Calculated properties

formula; symmetry; case; theory; remark; result; observed
Ti2TaW5; C2/m, monoclinic; under biaxial strain of +1.5% in the (001) plane; r²SCAN; -; "distance from tantalum to the furthest atom in its first coordination sphere 2.805 angstrom; perpendicular strain ε⊥ along the (001) normal -1.752 %"; -
IrNiCuAl3; P4mm, tetragonal; -; vdW-DF2; -; "DOS within ~0.2 eV of EF 0.295 states/eV per atom; Hill-averaged shear modulus GH 59.56 GPa; aggregate Young's modulus Y (VRH) 156.2 GPa; elastic constant C11 189.7 GPa; elastic constant C12 116.6 GPa; elastic constant C13 113.1 GPa"; -
lead metavanadate; P-31m, trigonal; -; HSE12s; -; volume per atom 12.5 Å3/atom; -
SrPtO3; Cmcm, orthorhombic; -; r²SCAN+D3(BJ)-ATM; without LO-TO splitting; highest optical phonon frequency at Γ 643 cm⁻¹; -
HfTaV2C4; Cmmm, orthorhombic; -; SevenNet-l3i5 (machine-learned potential); without LO-TO splitting; highest optical phonon frequency at Γ 783 cm⁻¹; -
omega-phase titanium; -; +1.2% uniaxial strain parallel to [1-100]; AM05; -; average vF 2.151 10⁵ m/s; -
gurimite (barium orthovanadate); -; P = 12 GPa; r²SCAN; -; static dielectric constant ε0 13.4; Ba3V2O8 (R-3m) at ambient pressure: static permittivity 15.6 (polycrystal, microwave dielectric measurement)
zirconium monosulfide; P-62m, hexagonal; -; SevenNet-0 (machine-learned potential); without LO-TO splitting; highest optical phonon frequency at Γ 346 cm⁻¹; -